Within DFT-PBEsol, Cd5HgS4Se2 [P-3m1] (remark: doubtful) is found to have a density of states within about 0.4 eV of the Fermi energy of 0.291 states/eV per atom.
Ti2VC2Si [P6_3mc] was studied in DFT-PBEsol, where its formation energy from the elements equals -0.8 eV/atom.
Ta2Al5Co [Cmmm] was studied in PET-OMat-S (machine-learned potential) (remark: not the ground state), where its Hill-averaged shear modulus GH equals 69.74 GPa, its VRH-averaged elastic modulus E equals 177.5 GPa, its highest zone-center phonon frequency of the computed cell equals 369.9 cm^-1, its TaAl3–TaCo3 mixing energy (I4/mmm endmembers as reference) equals 108.2 meV atom⁻¹, its polycrystalline Poisson's ratio ν (Hill average) equals 0.273 and its speed of sound (longitudinal, polycrystalline) equals 5.469 km s⁻¹.
Within rev-vdW-DF2, MgTe [R-3m] (-3% uniaxial strain along [11-20], other dimensions held) is found to have a strain energy of 5.029 meV atom⁻¹ and an axial stress under uniaxial loading (tensile positive) of -1.635 GPa.
Sn5S2Se2Te [R3m] was studied in DFT-PBEsol, where its crystallographic density Dx equals 6.007 g cm⁻³, its average nearest-neighbor distance ⟨dNN⟩ equals 2.939 angstrom, its a-axis lattice constant equals 4.200 angstrom, its unit-cell edge length c equals 51.20 angstrom and its average of the 6 shortest interatomic distances from the Sn site equals 2.967 angstrom.
Within DFT-HSE06, Y3PdCu2 [P4/mmm] is found to have a lowest Γ-point phonon frequency excluding acoustic modes (imaginary reported as negative) of 66.86 cm^-1.
La2CdSi [Pmmm] was studied in WC (remark: doubtful), where its mean carrier speed at the Fermi energy equals 2.637 10⁵ m/s.
Within SevenNet-l3i5 (machine-learned potential), MnCo4InGa2 [Pmmm] (remark: doubtful: it relaxed to a cell whose proportions differ from the given one's by over 8%) is found to have a lowest Γ-point phonon frequency excluding acoustic modes (imaginary reported as negative) of 59.93 cm^-1.
LiCu2VSe2S2 [P2] was studied in DFT-HSE06, where its highest zone-center phonon frequency of the computed cell equals 479.4 cm^-1 and its LiCu2VSe4–LiCu2VS4 mixing energy (P-42m endmembers as reference) equals -2.048 meV atom⁻¹.
La4O [Pm-3m] was studied in DFT-HSE06, where its formation energy from the elements equals -1.1 eV/atom.
Measurements on CaCO3 (R-3c) find a volume of 12.24 Å³/atom (diffraction). Within MS-PBEl, CaCO3 [R32] is found to have an average volume per atom of 13 Å^3/atom.
LaAgSi [I4_1md] (+2.4% biaxial strain in the (001) plane) was studied in r2SCAN+SOC, where its density of states within about 0.2 eV of the Fermi energy equals 0.667 states/eV per atom, its strain energy equals 9.832 meV atom⁻¹ and its mean in-plane stress (negative in compression) equals 2.686 GPa.
In2GaP3 [I-4m2] (-0.75% biaxial strain in the (001) plane) was studied in DFT-r2SCAN, where its lowest Γ-point phonon frequency excluding acoustic modes (imaginary reported as negative) equals 66.95 cm^-1, its isotropic average of the lattice thermal conductivity tensor at room temperature equals 44.31 W m⁻¹ K⁻¹, its phonon thermal conductivity κph in the plane normal to c at room temperature equals 48.16 W m⁻¹ K⁻¹ and its average lattice thermal conductivity of the isotopically pure crystal at room temperature equals 45.43 W m⁻¹ K⁻¹.
AgHfZn4 [P6/mmm] was studied in r2SCAN+D3(BJ)-ATM, where its formation energy from the elements equals -0.1 eV/atom.
Within DFT-PBEsol, CuNiH3 [Pm-3m] (on the lattice of LiNiH3) is found to have a density of states within about 0.2 eV of the Fermi energy of 0.152 states/eV per atom and a highest spin magnetic moment among all atomic sites of 0.000 μB.
Within DFT-PBEsol, Cd3Zn2Se2Te3 [Imm2] (+2% biaxial strain in the (010) plane) is found to have a lowest Γ-point phonon frequency excluding acoustic modes (imaginary reported as negative) of 29.63 cm^-1.
Within DFT-r2SCAN, HgCu4 [I4/m] (-1% uniaxial strain along [110]) is found to have a unit-cell edge length c of 3.715 angstrom, a crystallographic density Dx of 11.36 g cm⁻³, an average nearest-neighbor distance ⟨dNN⟩ of 2.553 angstrom, a minimum first-shell distance around Cu of 2.521 angstrom, a longest center-to-vertex distance in the Cu coordination polyhedron of 2.767 angstrom and a mean lateral strain ε_lat of 0.442 %.
Hf2Ge [I4/mcm] (-1% uniaxial strain along [110]) was studied in DFT-HSE06, where its average volume per atom equals 19 Å^3/atom.
CaO3 [Aea2] (+0.5% biaxial strain in the (001) plane) was studied in DFT-PBEsol (remark: without LO-TO splitting), where its maximum zone-center phonon frequency (no LO-TO splitting) equals 924 cm^-1.
MgIr2Sn2 [P-3m1] (-0.75% biaxial strain in the (11-20) plane) was studied in DFT-HSE06, where its density of states within about 0.2 eV of the Fermi energy equals 0.318 states/eV per atom, its strain energy equals 1.794 meV atom⁻¹ and its mean in-plane stress (negative in compression) equals -2.137 GPa.
RuCu2 [Immm] was studied in DFT (LDA) (remark: doubtful: it includes the strain energy of another functional's geometry), where its formation energy from the elements equals 0.3 eV/atom.
Ca2Ag8ZnHg [P-6m2] (on the lattice of Sr2Ag8ZnHg) was studied in DFT-r2SCAN, where its lowest Γ-point phonon frequency excluding acoustic modes (imaginary reported as negative) equals 28.86 cm^-1.
CaCuGeH [P4/nmm] was studied in DFT-PBEsol, where its formation energy from the elements equals -0.4 eV/atom.
Within DFT-PBEsol, NaAuS3 [C2/c] is found to have a lowest Γ-point phonon frequency excluding acoustic modes (imaginary reported as negative) of -27.45 cm^-1, an orientationally averaged electronic relative permittivity εr,∞ of 6.640 and a polarization-averaged long-wavelength refractive index of 2.577.